First-principles data

[rev-vdW-DF2] NbNiSi (space group Imma, no. 74): near-Fermi-level density of states (DOS, window half-width ≈ 0.2 eV) = 0.685 states/eV per atom
[PBEsol] Nb2PtAl3 (space group Cmmm, no. 65): V/N = 15.7 Å³/atom
[PBEsol] Mn6Al2GaSi3 (space group Immm, no. 71): V/N = 11.9 Å³/atom
[PBEsol] TiSi2C3 (space group I-4m2, no. 119) (remark: doubtful): orientationally averaged electronic relative permittivity εr,∞ = 10.99, directionally averaged long-wavelength refractive index = 3.316
[HSE06] Mg6AuAg (space group I4/mmm, no. 139): V/N = 20.1 Å³/atom
[PET-MAD-S 1.6 (machine-learned potential)] TiRuCu (space group I4mm, no. 107): E_f = -0.30 eV per atom
[LDA] VSi (space group P2_13, no. 198): E_f = -0.51 eV per atom
[r²SCAN] Sr2MnO3 (space group C2/m, no. 12): mass per unit volume = 5.237 g/cc, average nearest-neighbor distance = 2.137 Å, mean bond length at the Mn site for 4-fold coordination = 1.948 Å
[HSE06] CsOsF6 (space group R-3m), +3.6% shear strain between [1-100] and [11-20] (remark: without LO-TO splitting): maximum zone-center phonon frequency (no LO-TO splitting) = 693 cm^-1
[r²SCAN] Cs2AuInH6 (space group Cm): effective mass of electrons = 1.06 m_0
[DD-r²SCANH] Y2S2Se (space group Immm), +6.75% shear strain between [010] and [100]: calculated band gap Eg = 3.04 eV
[PET-OMat-S (machine-learned potential)] L12 NbRh3, biaxial ε∥ = -3%, (111) plane: V/N = 14.2 Å³/atom [measured: unstrained NbRh3 (Pm-3m): volume = 14.43 Å³/atom (diffraction)]
[HSE06] cubic Cu3N, biaxial ε∥ = +1.5%, (001) plane: lowest zone-center optical phonon frequency (negative if imaginary) = 104.2 cm^-1
[vdW-DF-cx] SnGe8Si3 (space group Pmm2, no. 25) (remark: doubtful: the gap is so narrow that the bands may be crossed or inverted): calculated direct band gap = 0.146 eV
[r²SCAN] La2ZnPtO6 (space group R-3, no. 148): calculated direct band gap = 2.202 eV
[SevenNet-0 (machine-learned potential)] moissanite-6H (SiC), biaxial ε∥ = +2%, (11-20) plane: V/N = 10.8 Å³/atom [measured: unstrained SiC (6-layer polytype, P63mc): volume = 10.36 Å³/atom (diffraction)]